Crystal & Space group & System & Method & Remark & Result & measured \\
\hline
H4PF & P63mc & neutral H vacancy (next to 1 P), 36-atom cell, from the pure elements & DFT-PBEsol & - & defect formation energy 1.68 eV & - \\
MnCo$_3$PtNi$_3$ intermetallic & P$\bar{4}$m2 & - & DFT-PBEsol & - & volume per atom 11.2 Å3/atom & - \\
CeHfO$_4$ (cerium hafnium oxide) & P4/mmm & - & HSE03 & - & calculated band gap 3.18 eV & - \\
orthorhombic tridymite (SiO$_2$) & C222$_1$ & (110)-oriented surface, slab thickness = 4.3 Å & HSE06@PBE & - & calculated band gap 7.34 eV & bulk SiO2 (phase not stated): band gap 9.0 eV (300 K) \\
Ge3Si & P-4m2 & - & DFT-PBE & - & calculated largest energy gap near the Fermi level 0.268 eV; calculated E$_{LUMO}$ − E$_{HOMO}$ 0.268 eV & - \\
Na3LiH8N4 & C2 & - & PET-OMAD-S (machine-learned potential) & doubtful: the cell and its end members may not have kept one structure & E$_{mix}$ (ref. NaH$_2$N and LiH$_2$N, both Fddd) 10.41 meV per atom & - \\
MnAgPO$_4$ & P$\bar{1}$ & - & TPSS & doubtful: it includes the strain energy of another functional's geometry & formation enthalpy -1.61 eV per atom & - \\
Cd2SSe & P4/mmm & (110) surface, 11.0 Å film & PBE+D3 & doubtful: it includes the strain energy of another functional's geometry & surface energy 0.57 J/m2 & - \\
ordered Sn$_{0.4}$Ge$_{0.6}$ & Cm & Sb replacing Ge (site 5 of 6), doped with 5.56% antimony & DFT-PBEsol & - & unit-cell edge length a 14.22 Å; unit cell dimension b 4.304 Å; c-axis length 10.49 Å; mean distance between the dopant and its 4 nearest neighbours 2.833 Å; ΔV/V (per-atom volumes) 2.191 % & - \\
GaAl$_2$As$_3$ (gallium aluminum arsenide) & - & (100)-oriented slab, thickness ≈ 8 Å, indexed as {110} in the underlying cubic cell, P substituted for the outermost As & DFT-PBE & - & electron affinity 4.19 eV & - \\
HfZrTiGeO8 & P2 & - & DFT-PBEsol & - & bulk modulus B$_0$ 188 GPa & - \\
ordered SnSi$_{1.5}$Ge$_{1.5}$C & R3m & (11$\bar{2}$0)-oriented surface, slab thickness = 7.5 Å & DFT (LDA) & - & density of states within about 0.2 eV of the Fermi energy 0.281 states/eV per atom & - \\
In$_2$GaSb$_3$ (indium gallium antimonide) & Cc & - & PET-OMAD-S (machine-learned potential) & - & volume per atom 32.4 Å3/atom & - \\
PbLi$_4$Se$_2$I$_2$ & P4/mmm & S replacing I (8-fold site), doped with 12.5% sulfur & DFT-PBE & doubtful: the moment doesn't fit the electron count, so bands are partly filled on this k-mesh & total magnetization of the cell 0.587 Bohr magnetons; maximum atom-resolved spin moment 0.026 Bohr magnetons & - \\
CrCl$_3$ (chromium chloride) & - & free-standing 2D crystal & DFT-PBE & - & ionization energy 6.55 eV & - \\
Ti$_2$CN & R$\bar{3}$m & - & PET-OMat-S (machine-learned potential) & - & volume per atom 9.9 Å3/atom & - \\
tetragonal SrTiO3 & I4/mcm & (100) surface, 11.1 Å film & DFT (r2SCAN) & - & ionization energy 6.51 eV & SrTiO3 (cubic perovskite, Pm-3m): ionisation energy 7.5 eV ((001) face, photoelectron spectroscopy) \\
V3CN2 & P-3m1 & (10-10) surface, 7.6 Å film & DFT (LDA) & doubtful: it includes the strain energy of another functional's geometry & surface energy 2.82 J/m2 & - \\
TiRuIrAl intermetallic & P4mm & - & DFT-PBEsol & - & density of states within about 0.4 eV of the Fermi energy 0.429 states/eV per atom; isotropic shear modulus μ (Hill approximation) 115.0 GPa; Young's modulus (Voigt–Reuss–Hill average) 297.3 GPa; stiffness matrix element C11 349.8 GPa; stiffness matrix element C12 198.5 GPa; stiffness matrix element C13 154.9 GPa & - \\
Hf$_3$SSe$_2$Te$_3$ & - & neutral Te vacancy (site 2 of 3) in a sheet, supercell of 27 atoms & DFT-PBE & - & thickness d from the bottommost to the topmost atom 3.537 Å; average outward relaxation of the first-neighbor shell around the defect 0.305 Å; max. displacement of host atoms 0.317 Å & - \\
Sc$_2$PbSnO$_6$ (scandium lead tin oxide) & R3 & neutral Sc vacancy (site 1 of 2), 30-atom host supercell, chemical potentials taken from the elemental phases & DFT-PBEsol & - & defect formation energy 9.74 eV & - \\
Fe & Fm-3m & (111) surface, 3.9 Å film & DFT-PBE & doubtful & density of states within about 0.2 eV of the Fermi energy 2.090 states/eV per atom & - \\
L12 NiAu$_3$ & - & (111)-oriented surface, slab thickness = 6.9 Å & DFT-PBEsol & - & surface energy 1.14 J/m2 & - \\
ThHfPd$_6$ intermetallic & P6$_3$/mmc & - & MACE-MPA-0 (machine-learned potential) & - & Debye temperature from elastic constants 287.0 K & - \\